Calculated properties

Formula	Symmetry	Case	Theory	Remark	Result	measured
In8Sn3(100) surface	C2/m	5.1 Å thick film	DFT (PBEsol)	-	D(E) averaged from about 0.2 eV below to about 0.2 eV above EF 0.546 states/eV per atom	-
KNa2AsI6	R3	Ge substituting for As, 1 in 4	r2SCAN meta-GGA	-	M_tot per cell 1 Bohr magnetons; maximum spin magnetic moment on a single atom 0.171 Bohr magnetons	-
KTaO3(11-20) surface	R-3	10.9 Å thick film	vdW-DF-C09	-	E_vac − E_CBM 1.80 eV	-
Ti3Pt	Pm-3n	-	N12	-	D(E) averaged from about 0.4 eV below to about 0.4 eV above EF 1.260 states/eV per atom	-
MgInSnBi(110) surface	P4mm	14.6 Å thick film	r²SCAN+SOC	doubtful	D(E) averaged from about 0.2 eV below to about 0.2 eV above EF 0.387 states/eV per atom	-
TaNbMoMn	P4mm	-	r2SCAN meta-GGA	-	a-axis length 3.140 Å; c 6.281 Å	-
Mn3Fe2Ge3	Fmmm	-	TM	doubtful: it includes the strain energy of another functional's geometry	ΔEf -0.18 eV per atom	-
NiCu15	P-6m2	neutral H interstitial, supercell of 48 atoms	r2SCAN meta-GGA	-	max. displacement of host atoms 0.048 Å	-
TiSnS3Se	-	neutral Sn-on-Ti antisite (next to 4 S and 2 Se) in a sheet, 36-atom cell	HSE12s	doubtful	E_vac − E_CBM 5.35 eV	-
HfRh4Ga3	P4/mmm	Si atom occupying a Ga lattice site (site 2 of 3), 1 out of 12	HSE06 hybrid DFT	-	D(E) averaged from about 0.4 eV below to about 0.4 eV above EF 0.274 states/eV per atom	-
Nb2VW9	Immm	-	BLYP	doubtful: it includes the strain energy of another functional's geometry	ΔEf -0.03 eV per atom	-
Sr2TcO4	-	(001) film, about 13 Å thick	r2SCAN meta-GGA	-	WF 1.94 eV	-
Pb3SnSSe3	P1	neutral Se-on-Sn antisite, supercell size: 32 atoms, reference: pure elements	DFT (PBEsol)	-	formation energy 2.03 eV	-
BaScSn(100) surface	P4/nmm	9.9 Å thick film	DFT (PBEsol)	-	WF 2.95 eV	-
Cs2Li2SeS	P-1	-	HSE06 hybrid DFT	-	density 2.893 g/cm^3; average distance from each atom to its closest neighbor 2.672 Å; a-axis length 7.500 Å; cell length b 7.563 Å; c 8.349 Å; mean interatomic distance between selenium and its 2 nearest neighbouring atoms 2.333 Å	-
Ni2Mo3O8	P63mc	neutral vacancy on the O sublattice (next to 3 Mo), supercell of 26 atoms	r2SCAN meta-GGA	-	calculated largest Eg near the Fermi energy 0.856 eV; calculated energy separation between the highest filled and lowest empty states 0.856 eV	undoped Ni2Mo3O8 (polar hexagonal A2Mo3O8 (kamiokite type), P63mc): band gap = 1.7 eV (single crystal, optical transmittance)
La8SbP3Te4	R-3m	neutral vacancy on the Te sublattice (site 1 of 2), supercell size: 32 atoms, reference: pure elements	MACE-MPA-0 (machine-learned potential)	-	formation energy 3.87 eV	-
CaNiGa2	Cmcm	(001) surface, 6.9 Å film	r2SCAN meta-GGA	-	surface formation energy 1.20 J m-2	-
La2Cl5At	Pm	neutral vacancy on the Cl sublattice (site 5 of 5), supercell of 32 atoms	HSE06 hybrid DFT	-	M_tot per cell 1 Bohr magnetons; maximum spin magnetic moment on a single atom 0.172 Bohr magnetons	-
Cd5S3Te2	Cm	Br substituting for Te, 1 in 6	HSE06 hybrid DFT	-	calculated largest Eg near the Fermi energy 1.130 eV; calculated energy separation between the highest filled and lowest empty states 0.000 eV	CdS0.6Te0.4 (alloy): optical gap = 1.54 eV (film, direct allowed transition, Tauc plot)
NiAs-type PtSn	-	Zr atom occupying a Sn lattice site, 1 out of 16	PET-OMat-S (machine-learned potential)	-	substitution energy E_sub -0.60 eV	-
Mg6PSe5	R3m	well-separated dopants	DFT-LDA	doubtful: it includes the strain energy of another functional's geometry	pair interaction energy E_int (negative values indicate attraction) -0.058 eV	-
Ti2TaWCo8Ni4	Fmm2	-	PET-OMat-S (machine-learned potential)	-	incompressibility 212 GPa	-
Nb4O5	P42/nmc	Zr atom occupying a Nb lattice site, 1 out of 16	optPBE-vdW	doubtful: it includes the strain energy of another functional's geometry	substitution energy E_sub -1.15 eV	-
Pb3Hf2SnO9	P3m1	Sb atom occupying a Pb lattice site (site 3 of 3), 1 out of 9	WC	doubtful: it includes the strain energy of another functional's geometry	substitution energy E_sub 2.29 eV	-
Ti4MnCu	P4/mmm	neutral vacancy on the Ti sublattice (13-fold site), supercell size: 24 atoms, reference: pure elements	MACE-MPA-0 (machine-learned potential)	-	formation energy 3.05 eV	-
W3Ag2(110) surface	C2/m	8.4 Å thick film	r2SCAN meta-GGA	-	D(E) averaged from about 0.2 eV below to about 0.2 eV above EF 0.873 states/eV per atom	-
SrTa2V2O11	Cm	Re atom occupying a Ta lattice site (site 2 of 2), 1 out of 4	r2SCAN meta-GGA	doubtful	substitution energy E_sub 5.69 eV	-
Y2NiF8	C2/m	(110) surface, 5.5 Å film	DFT (PBEsol)	-	E_vac − E_CBM 3.39 eV	-
AuAl7	Fm-3m	-	r2SCAN meta-GGA	-	a-axis length 7.982 Å	-
Fe6Co3Pt4Ni3	Cmmm	Al atom occupying a Fe lattice site (next to 2 Co, 4 Fe, 2 Ni and 4 Pt), 1 out of 12	r²SCAN+rVV10	doubtful: it includes the strain energy of another functional's geometry	substitution energy E_sub -1.19 eV	-
Pt8ZrSn7	P-6m2	well-separated dopants	r2SCAN meta-GGA	-	a-axis length 8.300 Å; c 10.94 Å; minimum distance between the two zirconium atoms 5.469 Å	-